DFT results

* KNb₃O₈ [Cmcm], r2SCAN-optimized structure: QSGW calculated lowest direct bandgap 5.99 eV
* defect chalcopyrite ZnGa₂S₄: B3LYP calculated energy gap 3.5 eV
* KYbSiS₄ [P2₁], r2SCAN-optimized structure: r2SCAN with independent particles and HSE06's gap, where absorption reaches 1 per μm calculated optical (excitonic) gap 2.05 eV [observed: KYbSiS4 (monoclinic): band gap 2.34 eV (single crystal)]
* LiNb₃O₈ [P2₁/c]: RPBE volume per atom 12 A^3/atom [observed: volume 11.39 Å³/atom (diffraction)]
* pyrite-type OsS₂: PBEsol volume per atom 15 A^3/atom [observed: volume 14.79 Å³/atom (diffraction)]
* SbSeI [Pnma]: AM05 (remark: it relaxed far from the starting structure) lattice parameter along the a axis 8.786 angstrom, length of lattice vector b 4.107 angstrom, lattice parameter c 11.563 angstrom [observed: a = 8.698, b = 4.127, c = 10.412 Å (diffraction, on the paper's own axes)]
* C15 YbAl₂: r2SCANh volume per atom 20 A^3/atom
* La₃CuGeSe₇ [P6₃]: B3LYP calculated energy gap 2.6 eV [observed: band gap 2.0 eV (hexagonal, approximate value)]
* HfPtSn [F4̄3m]: PBE0 calculated energy gap 1.9 eV
* BaCuTeF [P4/nmm]: r2SCAN+D4 ΔH_f -2.1 eV per atom
* wurtzite ZnS: r2SCAN0 optical permittivity ε_opt 4.88 [observed: ZnS (phase not stated): electronic permittivity 5.13 (square of refractive index)]
* Cr₂₃C₆ [Fm3̄m]: r2SCAN+D3 volume per atom 10 A^3/atom [observed: volume 10.41 Å³/atom (diffraction)]
* Dy₃Ga₅O₁₂ garnet: HSE06 (remark: of the electrons alone, at long wavelengths) index of refraction (n) 1.92, n_max − n_min 0.000
* CaAlSiN3 [Cc], on the r2SCAN structure: an optimally tuned hybrid calculated energy gap 5.4 eV [observed: CaAlSiN3 (alloy, Cmc21): band gap 5.0 eV]
* K₂Mo₂O₇ [P1̄]: r2SCAN+D3 ε(0) 10 [observed: static permittivity 7.5 (ceramic, microwave, conventionally sintered)]
* stannite-type Cu₂CoSnS₄: optB88-vdW spin moment per Co atom 1.92 μ_B
* RuIn₃ [P4₂/mnm]: RPBE lattice parameter along the a axis 7.150 angstrom, lattice parameter c 7.438 angstrom [observed: a = 7.003, c = 7.247 Å (diffraction)]
* tetragonal TlInTe₂: r2SCAN+D4 ΔH_f -0.5 eV per atom
* antifluorite K₂O [Fm3̄m]: HSE06 ΔH_f -1.0 eV per atom [observed: formation enthalpy -361.5 kJ/mol (298 K)]
* C15 ZrCr2 [Fd-3m]: vdW-DF2 spin moment per Cr atom 0.00 μ_B
* Na₂CdGe₂S₆ [Cc], r2SCAN-optimized structure: HSE06 with spin-orbit coupling calculated lowest direct bandgap 3.42 eV
* beta-K₂CrO₄: HSEsol lattice parameter along the a axis 7.573 angstrom, length of lattice vector b 5.830 angstrom, lattice parameter c 10.304 angstrom [observed: a = 7.663, b = 5.922, c = 10.388 Å (diffraction, on the paper's own axes)]
* Nb₂SnC MAX phase: RPBE aggregate shear modulus 77.7 GPa, Young's modulus (isotropic average) 199 GPa, isotropic Poisson's ratio 0.283, stiffness matrix element C11 247 GPa, stiffness matrix element C12 92.4 GPa, stiffness matrix element C13 115 GPa [observed: Young's modulus 216 GPa (211 MAX phase)]
* L12 ZrRh₃ [Pm3̄m]: B3LYP volume per atom 16 A^3/atom [observed: volume 15.06 Å³/atom (diffraction)]